Compound	Space group	System	Method	Computed band gap [eV]	measured
tetragonal Ni<sub>12</sub>CoFe<sub>3</sub>	P4/mmm	-	HSE06	0.00	-
triclinic C<sub>10</sub>H<sub>8</sub>N<sub>2</sub>O<sub>2</sub>S	P-1	-	HSE06+D3(BJ)	3.42	-
tetragonal In<sub>9</sub>LaCa<sub>2</sub>	I4/mmm	I4/mmm ordered phase, 56% dissimilar pairs	r2SCAN	0.00	-
Al3GaP4S12Se4	P1	-1% biaxial strain in the (001) plane	PBEsol	1.73	-
hexagonal Pt<sub>3</sub>V	P6<sub>3</sub>/mmc	NM calculation	r²SCAN+rVV10	0.00	-
cubic Laves phase Al<sub>2</sub>Sc	-	-	PBEsol	0.00	band gap 0 eV (C15 (Cu2Mg type), a metal, no gap)
orthorhombic CuC<sub>2</sub>N<sub>3</sub>	Cmcm	-	HSE06+D3(BJ)	3.42	-
cubic Mn<sub>3</sub>Si	Pm-3n	-	HSE06	0.00	Mn3Si (Fm-3m): band gap 0 eV (a metal, no gap)